Within BLYP, cubic Sr3AsSb in Pm-3m (at 2 GPa) (remark: doubtful: the gap is so narrow that the bands may be inverted) is found to have a hole effective mass (harmonic mean over directions) of 0.077 mₑ.
Within revPBE, BaSr2TiCrO8 in R3m is found to have a calculated direct band gap of 1.505 eV.
Within SevenNet-0 (machine-learned potential), Cs2Pb2Br3I3 in Pmmm is found to have a ΔEf of -1.28 eV atom⁻¹.
Experimentally, LiBO2 (P21/c) has an optical gap of 7.56 eV (vacuum-UV transmission cutoff). Within DFT (PBEsol), LiBO2 in I-42d is found to have a calculated Eg of 7.13 eV.
Within DFT (PBE), an atomically thin sheet of ZnO is found to have an IP of 4.26 eV.
An atomically thin sheet of Al2SeS was studied in DFT (PBE), where its IP equals 6.02 eV.
tetragonal CoRuAl2 in P4/mmm was studied in DFT (PBEsol), where its softest optical mode frequency at q = 0 (negative if unstable) equals 182.5 cm⁻¹.
Within DFT (PBE), TaVS5 in Pmm2 is found to have a density of states within about 0.4 eV of the Fermi energy of 0.590 states/eV per atom, an electron spin polarization in an energy window around EF of 18.57 % and a maximum atom-resolved spin moment of 0.581 Bohr magnetons.
Within DFT (PBE), cubic SrBaRu2O6 in Fm-3m (-4.5% biaxial strain in the (001) plane) is found to have a net spin moment of 0.00 Bohr magnetons per atom.
Within PET-MAD-S 1.6 (machine-learned potential), hexagonal KBeSb in P63/mmc (remark: without LO-TO splitting) is found to have a highest phonon wavenumber at q = 0 (without LO–TO splitting) of 485 cm⁻¹.
Within MACE-MPA-0 (machine-learned potential), monoclinic MnNbSi2 in P21 (remark: without LO-TO splitting) is found to have a highest phonon wavenumber at q = 0 (without LO–TO splitting) of 400 cm⁻¹.
When BN (hexagonal (h-BN), P63/mmc) is measured, the smallest direct gap is 6.4 eV (film, 300 K, photocurrent spectroscopy). cubic BN in F-43m (-1.2% uniaxial strain along [110]) was studied in DFT (PBE), where its calculated direct band gap equals 8.600 eV.
An atomically thin sheet of Sn3SSe5 was studied in LAK (remark: doubtful), where its conduction band minimum below the vacuum level equals 5.16 eV.
Within DFT (PBE), CsKClI in R3m (remark: without LO-TO splitting) is found to have a highest phonon wavenumber at q = 0 (without LO–TO splitting) of 111 cm⁻¹.
spinel CdFe2O4 in Fd-3m was studied in DFT (PBE) (remark: not the ground state), where its electron spin polarization in an energy window around EF equals -4.58 % and its maximum atom-resolved spin moment equals 3.924 Bohr magnetons.
CoNiAs2 in P-3m1 was studied in PET-MAD-S 1.6 (machine-learned potential), where its softest optical mode frequency at q = 0 (negative if unstable) equals 124.2 cm⁻¹.
trigonal ZrSSe in P3m1 was studied in PBE+D3(BJ), where its CBM effective mass equals 0.51 mₑ.
Within DFT (PBE), rhombohedral Mg6ZnS7 in R-3m is found to have a ΔEf of -1.29 eV atom⁻¹.
Experiment gives unstrained TiO2 (anatase, I41/amd) a smallest direct gap of 3.5 eV. TiO2 in P3121 (+1.6% uniaxial strain along [1-100]) was studied in HSEsol, where its calculated direct band gap equals 5.027 eV.
tetragonal CdHgBr2I2 in P-4m2 (+0.5% uniaxial strain along [110]) was studied in PBE+D3(BJ), where its avg. transverse strain εT equals -0.227 %.
Within DFT-LDA, tetragonal SrNbO2Se in P4/mmm is found to have a density of states within about 0.2 eV of the Fermi energy of 0.305 states/eV per atom.
Within DFT (PBEsol), Ba2CuWO6 in Fm-3m (+3.6% shear strain between [110] and [001]) (remark: doubtful) is found to have a density of states within about 0.2 eV of the Fermi energy of 0.211 states/eV per atom, a maximum atom-resolved spin moment of 0.610 Bohr magnetons and an energy relative to the unstrained structure of 4.325 meV/atom.
Within AM05, monoclinic Zr4V4W3Re in C2/m is found to have a volume of 17.0 Å^3/atom.
BaZrS3 in P63/mmc was studied in PET-OMat-S (machine-learned potential), where its ΔEf equals -1.77 eV atom⁻¹.